crystal & space group & case & functional & remark & result & observed \\
\hline
MgZrO$_3$ & Pnma, #62 & - & r2SCAN & - & hole conductivity effective mass (directional harmonic mean) 0.913 m_e & - \\
HgZn$_5$S$_3$Se$_3$ & Pmm2, #25 & neutral Hg$_{S}$ (site 3 of 3), 24-atom host supercell, chemical potentials taken from the elemental phases & HSE06 & doubtful: it includes the strain energy of another functional's geometry & formation energy 3.09 eV & - \\
LaIrZn & Pnma, #62 & (0 0 1)-oriented surface, film 12.3 angstroms in thickness & optB88-vdW & - & density of states N(E) averaged over approximately E$_F$ ± 0.2 eV 0.491 states/eV per atom & - \\
CuAg$_3$Cd$_2$Si$_2$Te$_8$ & C2, #5 & - & PET-OMat-S (machine-learned potential) & - & atomic volume 31.4 Å^3/atom & - \\
CuAu-type CuInSe$_2$ & - & - & optPBE-vdW & - & atomic volume 25.9 Å^3/atom & CuInSe2 (I-42d): volume = 24.29 Å³/atom (diffraction) \\
Ti$_2$Au & I4/mmm, #139 & (0 0 1)-oriented surface, film 5.6 angstroms in thickness & vdW-DF-cx & - & density of states N(E) averaged over approximately E$_F$ ± 0.2 eV 2.458 states/eV per atom & - \\
HfGaAl$_2$ & I4/mmm, #139 & - & HSE06 & - & density of states N(E) averaged over approximately E$_F$ ± 0.4 eV 0.244 states/eV per atom & - \\
Bi$_4$Ta$_2$O$_{11}$ & P$\bar{1}$, #2 & Hf$_{Ta}$ (site 1 of 2), 1 in every 4 substituted & M05 & - & computed largest gap near E$_F$ 2.815 eV; computed HOMO-LUMO energy gap ΔE$_{HL}$ 1.577 eV; cell spin magnetic moment 1 μB; largest local magnetic moment (spin contribution) 0.207 μB & - \\
BaMg$_2$Sb$_2$ & I4/mmm, #139 & neutral V$_{Ba}$, 45-atom supercell & r2SCAN & - & mean radial shift ⟨Δr⟩ of the defect's first neighbours (negative if inward) 0.020 angstrom; largest displacement magnitude among host-lattice atoms 0.129 angstrom & - \\
Sc$_2$Rh$_3$Ga & P$\bar{3}$m1, #164 & (10$\bar{1}$0)-oriented surface, film 7.6 angstroms in thickness & vdW-DF2 & - & electron work function 3.70 eV & - \\
Ge & P$\bar{3}$m1, #164 & Cr$_{Ge}$, 1 in every 36 substituted & PBEsol & doubtful & energy of substitution 2.25 eV & - \\
In4PAs2Sb & I-4 & N substituting for As (site 2 of 2), 1 in 8 & HSEsol+SOC & - & computed HOMO-LUMO energy gap ΔE$_{HL}$ 0.133 eV & - \\
Cu$_2$FeSnS$_4$ & I$\bar{4}$2m, #121 & (1 0 0)-oriented surface, film 10.8 angstroms in thickness & r2SCAN & not the ground state & magnetic moment 0.50 μB/atom & - \\
BaHfSe3 & Cmcm & - & PBEsol & - & atomic volume 28.6 Å^3/atom & - \\
EuCuGa$_3$ & I4mm, #107 & (1 0 0)-oriented surface, film 4.2 angstroms in thickness & HISS & not the ground state & spin polarization around the Fermi energy -27.25 %; largest local magnetic moment (spin contribution) 7.030 μB & - \\
MgNi3B & Pm-3m & neutral Ni-on-Mg antisite, 35-atom cell & HSE06 & doubtful: the average over energy may be far from the value at the Fermi level itself, and can even change the other way & density of states N(E) averaged over approximately E$_F$ ± 0.4 eV 0.419 states/eV per atom & - \\
Li2O & Fm-3m & Cd substituting for Li, 3.85% Cd & r2SCAN & - & lattice parameter a 4.704 angstrom; volume change per atom 8.341 % & - \\
PdTl2 & I4/mcm & Cd substituting for Pd, 1 in 8 & r²SCAN+SOC & - & density of states N(E) averaged over approximately E$_F$ ± 0.4 eV 0.418 states/eV per atom & - \\
MgPtGa3 & I4mm & - & MS-PBEl & - & density of states N(E) averaged over approximately E$_F$ ± 0.4 eV 0.330 states/eV per atom & - \\
Mg2ZnWO6 & R3 & Ga substituting for Mg (site 2 of 2), 1 in 8 & N12 & - & cell spin magnetic moment 0.922 μB; largest local magnetic moment (spin contribution) 0.198 μB & - \\
Rb$_2$TiF$_5$ & P4/mmm, #123 & Cl$_{F}$ (2-fold site), 1 in every 20 substituted & LDA & - & density of states N(E) averaged over approximately E$_F$ ± 0.4 eV 0.357 states/eV per atom; spin polarization around the Fermi energy 94.75 %; cell spin magnetic moment 4 μB; largest local magnetic moment (spin contribution) 0.896 μB & - \\
Ta$_2$Si & Pnma, #62 & Co$_{Ta}$ (10-fold site), 1 in every 16 substituted & PBEsol & - & density of states N(E) averaged over approximately E$_F$ ± 0.4 eV 0.494 states/eV per atom; spin polarization around the Fermi energy -7.06 %; cell spin magnetic moment 0.973 μB; largest local magnetic moment (spin contribution) 0.709 μB & - \\
ordered GaSe$_{0.375}$S$_{0.625}$ & P1, #1 & neutral V$_{Ga}$ (site 1 of 8), 32-atom supercell & PBE0 & - & largest local magnetic moment (spin contribution) 0.115 μB & - \\
Ta5Al3 & Cmmm & Si substituting for Al (next to 4 Al and 8 Ta), 1 in 12 & r²SCAN+rVV10 & - & density of states N(E) averaged over approximately E$_F$ ± 0.4 eV 0.516 states/eV per atom & - \\
Ni$_2$GaSi & P4/mmm, #123 & (1 1 0)-oriented surface, film 3.9 angstroms in thickness & PBEsol & - & surface energy σ 1.28 J/m² & - \\
AgCrTe$_2$ & R$\bar{3}$m, #166 & (10$\bar{1}$0)-oriented surface, film 4.5 angstroms in thickness & MS1 & doubtful: it includes the strain energy of another functional's geometry & surface energy σ 0.49 J/m² & - \\
zinc-blende InP & F$\bar{4}$3m, #216 & Na$_{In}$, 1 in every 16 substituted & HSE06 & - & computed largest gap near E$_F$ 1.251 eV; computed HOMO-LUMO energy gap ΔE$_{HL}$ 0.000 eV & undoped InP (F-43m): band gap = 1.34 eV (298 K) \\
FeRh$_4$ZnIn$_2$ & P4/mmm, #123 & neutral V$_{Rh}$, 32-atom supercell & r2SCAN & - & mean radial shift ⟨Δr⟩ of the defect's first neighbours (negative if inward) -0.059 angstrom; largest displacement magnitude among host-lattice atoms 0.129 angstrom & - \\
MnPt$_3$O$_6$ & Cmmm, #65 & neutral V$_{O}$ (3-fold site), 30-atom supercell & PBEsol+DMFT & not the ground state & largest long-lived d-shell local moment in the paramagnetic state 4.857 μB; maximum instantaneous local moment of a d shell 4.871 μB & - \\
Ni2SiGe & P21 & - & LDA & doubtful: it includes the strain energy of another functional's geometry & formation energy referenced to the P213 phases of NiSi and NiGe 22.57 meV atom⁻¹ & - \\
Mn$_3$Ga$_2$Al & Cmmm, #65 & (1 0 0)-oriented surface, film 5.7 angstroms in thickness & HSE06 & - & computed bandgap energy 0.00 eV & - \\
ilmenite CdSnO$_3$ & R$\bar{3}$, #148 & Re$_{Cd}$, 1 in every 8 substituted & r2SCAN & - & lattice parameter a 5.514 angstrom; c 14.84 angstrom; ⟨d⟩ from the doped site to its 6 NNs 2.088 angstrom; volume change per atom 0.187 % & - \\